SevenNet-l3i5 (machine-learned potential) predicts that Hf2YLaO7 [Imma] has a G_H of 88.28 GPa, a VRH Young's modulus of 225.1 GPa, a ν_H of 0.275, a longitudinal wave velocity of the polycrystalline aggregate of 6.108 km/s, a polycrystalline shear wave velocity of 3.404 km/s and a Θ_D (elastic) of 470.4 K. r2SCAN+rVV10 gives ordered In0.2Al0.8Sb [R3m] (at 3 GPa) a V/N of 28.9 Å³ per atom. MACE-MPA-0 (machine-learned potential) predicts that Nb2Se5 [Pbam] has a ΔE_f of -0.43 eV per atom. HSE03 predicts that manganese gallium nitride (Mn3GaN) [Pm-3m] has a theoretical band gap E_g of 0.00 eV. PBE predicts that K3BrI2 [P-3m1] has a harmonic mean of the directional hole effective masses of 1.302 mₑ. HSE06@PBE predicts that ordered ZnTe0.25Se0.75 [P-43m] (at 4 GPa) has a theoretical band gap E_g of 2.06 eV. MACE-MPA-0 (machine-learned potential) gives Ta4PBr [P4mm] a C44 of 17.65 GPa, a ν_H of 0.260, a longitudinal wave velocity of the polycrystalline aggregate of 2.978 km/s, a polycrystalline shear wave velocity of 1.696 km/s and a Θ_D (elastic) of 207.6 K. PBEsol predicts that a sheet of In3Se2S (remark: doubtful) has an E_vac − E_CBM of 4.49 eV. PBE+U gives BaGdAuSi3 [Fddd] a ΔE_f of -0.60 eV per atom. HSE06@PBE gives a 2D sheet of ordered W0.25Mo0.75S2 (uniaxial ε = +1.5% along the shortest lattice translation) an ionisation energy of 6.03 eV. PBE gives disilver selenide (Ag2Se) [Fm-3m] ((001) in-plane biaxial strain of +2.4%, no out-of-plane cell relaxation) a lowest q = 0 optical phonon frequency ν_opt (minus sign if imaginary) of -43.26 cm⁻¹. HSE06 predicts that a 2D sheet of PbSTe (remark: doubtful: this k-mesh is coarse for a metal) has an electron work function of 5.65 eV. PBEsol predicts that iridium sesquiselenide (Ir2Se3) [Pbcn] ((001) in-plane biaxial strain of +1.5%) has a longest Ir–X distance (X = first-shell neighbor) of 2.537 Å and a lattice strain Δd/d_0 of the (001) planes of -1.332 %. MACE-MPA-0 (machine-learned potential) predicts that Pb3La [Pm-3m] has a bulk modulus B_0 of 50 GPa. PBEsol gives ordered Al0.5Ga0.5As [P3m1] (at the lattice parameters of AlGaP2) an electron band mass of 0.24 mₑ. revPBE gives chromium(III) nitride (CrN) [I4/mmm] (+2% axial strain along [001] at fixed cross-section) a theoretical band gap E_g of 0.00 eV. PBEsol predicts that HfSnSiO6 [P1] has a V/N of 15.5 Å³ per atom. PBEsol gives Ni4GeSi3 [Pm] a DOS near E_F (about ±0.2 eV) of 0.255 states/eV per atom. MEAM (force field) predicts that FePt3 [P4/mmm] (ε_[100] = -0.8%, uniaxial) has a V/N of 14.2 Å³ per atom. Experimentally, unstrained FePt3 (Pm-3m) has a volume of 14.42 Å³/atom (diffraction). r²SCAN predicts that MoVNbO8 [Cm] (+2% axial strain along [001] at fixed cross-section) has an electron band mass of 1.32 mₑ. PBEsol predicts that Ta2Nb2Mo2C3 [C2/m] (+3% biaxial strain in the (001) plane) has a V/N of 13.8 Å³ per atom. PBEsol predicts that PbGeSi [P3m1] (on the lattice of SnGeSi) has an average nearest-neighbor distance ⟨d_NN⟩ of 2.470 Å and a mean distance d_avg of the 4 nearest atoms from the Pb site of 2.639 Å. PET-OMat-S (machine-learned potential) gives Al4CuAg [Cmmm] a lowest q = 0 optical phonon frequency ν_opt (minus sign if imaginary) of 56.82 cm⁻¹. SevenNet-l3i5 (machine-learned potential) gives HfNbNO3 [P21] (-0.5% biaxial strain in the (001) plane) a ΔE vs. the undeformed cell of 0.659 meV per atom and a mean biaxial stress (tension positive) of -1.851 GPa. PBE gives Sb3As [R-3m] ((0001) in-plane biaxial strain of +3%, no out-of-plane cell relaxation) an average nearest-neighbor distance ⟨d_NN⟩ of 2.784 Å, a d_min(As–first shell) of 2.784 Å and a longest As–X distance (X = first-shell neighbor) of 2.784 Å. PBE0 predicts that rhombohedral BiFeO3 [R3c] (at 5 GPa) has a theoretical band gap E_g of 3.97 eV. HSE06@PBE gives ZnCdSSe [P3m1] ((0001) in-plane biaxial strain of +0.75%) a theoretical smallest direct gap of 1.671 eV. Measurements on Cd0.5Zn0.5S0.5Se0.5 (wurtzite, P63mc) find a band gap of 2.43 eV (film, 300 K, optical transmission). SevenNet-0+D3(BJ) (machine-learned potential) predicts that Li3AlAs2Mo2O14 [P-1] has a V/N of 11.3 Å³ per atom. Experiment gives Li3AlAs2Mo2O14 (P-1) a volume of 11.31 Å³/atom (298 K, diffraction). HSEsol predicts that a 2D sheet of Bi2SeTe2 (remark: doubtful) has an ionisation energy of 6.31 eV. r²SCAN predicts that NiCo4Si10 [Immm] ((001) in-plane biaxial strain of +0.8%) has a lattice parameter a of 3.791 Å, a unit cell dimension b of 5.358 Å, a cell parameter along the c axis of 18.69 Å, a calculated density of 5.031 g/cm3, an average nearest-neighbor distance ⟨d_NN⟩ of 2.293 Å and a d_min(Co–first shell) of 2.283 Å. SevenNet-l3i5 (machine-learned potential) predicts that Li2NbBiO6 [R3] has a lowest q = 0 optical phonon frequency ν_opt (minus sign if imaginary) of 106.7 cm⁻¹. LDA gives ScTlTe2 [P4/mmm] (remark: doubtful) a DOS near E_F (about ±0.2 eV) of 0.644 states/eV per atom.